Computed values

Compound & System & experimental value & Functional & Mean atomic volume [Å³/atom] \\
\hline
L12-ordered CrPt$_3$ & (110) biaxial strain, ε = +0.75% & unstrained CrPt3 (Pm-3m): volume = 14.52 Å³/atom (diffraction) & r²SCAN & 14.9 \\